Computed values

BaSn3O4 (No. 190) / Boltzmann equation in r²SCAN / off-diagonal share of the lattice thermal conductivity at 300 K from r2SCAN Boltzmann transport 5.15 % / highest-to-lowest directional ratio of lattice thermal conductivity κ_l at 300 K obtained by solving the BTE with r2SCAN force constants 3.76 / worst-direction phonon thermal conductivity k_ph at 300 K (Boltzmann transport, r2SCAN) 1.84 W/mK / ⟨Γ/ω⟩ (phonon BTE, r2SCAN, 300 K) 2.64 % / orientationally averaged κ_lat at 300 K from r2SCAN 3.54 W/mK
La5Ni6In11 (No. 65) / DFT (r2SCAN) / net spin moment 0.00 μB per atom
Tl2CeSe3 (P21/m), (20-1) surface / r²SCAN+rVV10 / surface energy per unit area 0.28 J/m2
cavoite (CaV3O7) / hybrid DFT (HSE06) / phonon mean free path at 50% cumulative lattice thermal conductivity at 300 K (BTE, HSE06) 27.0 nm / 4-phonon scattering normalised by total scattering for heat-transporting modes at 300 K (phonon Boltzmann equation, HSE06 hybrid DFT) 11.9 %
Nd2IrAg (P21/m), wavelength: 350, thickness: 10 / PBEsol, from the optical spectrum / plasma frequency of the Drude term 3.70 eV
Lu4IrCd (No. 216) / DFT (r2SCAN) / mass per unit volume 11.43 g/cm3 / energy above the lowest-energy combination of other phases -5 meV/atom / cohesion energy 4.81 eV/atom / N(E_F) 0.84 per eV per atom
praseodymium aluminate (PrAlO3) (No. 167) / DFT (r2SCAN) / mass per unit volume 6.67 g/cm3 / energy above the lowest-energy combination of other phases -98 meV/atom
Ba2Ag3InSn4(100) (No. 115) / DFT (r2SCAN) / surface energy per unit area 0.64 J/m2
yttrium orthoaluminate (YAlO3) (No. 62) / Boltzmann equation in r²SCAN / off-diagonal share of the lattice thermal conductivity at 300 K from r2SCAN Boltzmann transport 5.34 % / highest-to-lowest directional ratio of lattice thermal conductivity κ_l at 300 K obtained by solving the BTE with r2SCAN force constants 1.25 / worst-direction phonon thermal conductivity k_ph at 300 K (Boltzmann transport, r2SCAN) 9.79 W/mK / mode-averaged phonon linewidth normalized by frequency at 300 K with the r2SCAN meta-GGA 1.5 % / average κ_L at 300 K (BTE, r2SCAN) 11.31 W/mK; vs observed: thermal conductivity = 11 W/(m K) (orthorhombic)
Rb5Sb2P2 (No. 12) / DFT (r2SCAN) / ΔH_f -0.54 eV/atom
Na2HfTe3 (No. 12) / DFT (r2SCAN) / ΔH_f -1.11 eV/atom
YNiAl3 (No. 62) / DFT (r2SCAN) / ΔH_f -0.63 eV/atom; vs observed: formation enthalpy = -299 kJ/mol (high-temperature direct synthesis calorimetry)